hexagonal CrNbC2 (space group #187), (11-20) slab, slab thickness = 8.7 Å by PBEsol (remark: doubtful) → density of states within about 0.2 eV of the Fermi level 0.757 states/eV per atom
Cd3ZnO4 (space group C2/m), (010) surface, 6.6 Å film by r2SCAN0+D4 → ionization energy 6.2 eV
Al3PAs2 (space group Imm2), Ge substituting for As, 1 in 10 by PBE → substitution energy 2.0 eV
trigonal ordered Ga0.75Al0.25As (space group #156), (11-20) slab, slab thickness = 10.1 Å by PBE0@PBE → ionization energy 5.9 eV
NbWGeSi3 (space group Amm2), neutral Si vacancy (next to 3 Ge, 3 Nb, 2 Si and 2 W), 36-atom cell by PBEsol → mean outward shift of the defect site's first shell of neighbours -0.002 Å, largest shift of a host atom 0.097 Å
rhombohedral ordered In0.5Al0.5Sb (space group #160), Hg atom occupying an Al lattice site (Hg(Al)), on 1 of 7 sublattice sites by PBEsol → calculated widest gap near the Fermi level 0.306 eV, calculated gap between filled and empty levels 0.000 eV
MgSn2Br6 (space group P-31m) by PET-OMAD-S (machine-learned potential) → formation energy -1.1 eV/atom
Ag, (001) slab, slab thickness = 4.0 Å by SCC-DFTB (tight binding) → calculated band gap 0.0 eV; vs experimental value: bulk Ag (Fm-3m): band gap = 0 eV (a metal, no gap)
Co (space group Fm-3m), (110) surface, 4.9 Å film by PBE → work function 3.4 eV; vs experimental value: Co (fcc, Fm-3m): work function = 5 eV
monoclinic Ta5NbN3 (space group #8), neutral Ta self-interstitial (Ta(i)), periodic cell with 27 atoms by LAK → density of states within about 0.4 eV of the Fermi level 0.377 states/eV per atom
tetragonal Ni2TlS2 (space group #139) by PBEsol → volume 17 Å³/atom; vs experimental value: volume = 18.36 Å³/atom (diffraction)
cubic ordered Ta0.5Nb0.5Cr2 (space group #216) by vdW-DF-C09 → density of states within about 0.4 eV of the Fermi level 1.072 states/eV per atom